With PBEsol, we obtain for Mg2TiGeO6 (R3) a static dielectric constant of 15.2.
Calculations on tetragonal Al3PAs2 (I-4m2, #119) (+2.25% uniaxial strain along [100]) with LDA yield a static dielectric constant of 11.3.
Calculations on ZnIn2S4 (I-4) with PBEsol yield a static dielectric constant of 9.9.
Calculations on monoclinic HfTiCl8 (P2, #3) (+3% uniaxial strain along [001], other dimensions held) with PBE+D3(BJ) yield a static dielectric constant of 6.0.
With PBEsol, we obtain for cubic BaSrMgTeO6 (F-43m, #216) a static dielectric constant of 19.1.
Calculations on rock-salt CaO (Fm-3m) with LDA yield a static dielectric constant of 14.6. Measurements on CaO (Fm-3m) find a static permittivity of 11.8 (283 K, at 2 MHz).
Calculations on gallium nitride (+2% uniaxial strain along [0001], other dimensions held) with PBEsol yield a static dielectric constant of 10.8. When unstrained GaN (wurtzite, P63mc) is measured, the static permittivity is 8.9.
Calculations on orthorhombic Ga2PAs (Pmn2_1, #31) (+1% biaxial strain in the (001) plane) with r²SCAN yield a static dielectric constant of 12.6.
Calculations on KTaO3 (Pm-3m) with LDA yield a static dielectric constant of 117.3. Experimentally, it has a static permittivity of 242 (298 K, at 200 kHz).
With PBEsol, we obtain for tetragonal YGaN2 (P-4m2, #115) (on the lattice of InGaN2) a static dielectric constant of 12.1.
Calculations on CaCl2 (R-3m) (on the lattice of CdCl2) with r2SCAN+D3(BJ)-ATM yield a static dielectric constant of 4.7. Measurements on unstrained CaCl2 (deformed rutile, Pnnm) find a static permittivity of 10.5.
Calculations on HfTiO4 (I-4m2) (at 15 GPa) with PBE yield a static dielectric constant of 204.2. Experiment gives HfTiO4 (alloy, Pbcn) at ambient pressure a static permittivity of 33 (293 K, dielectric measurement at 1 kHz).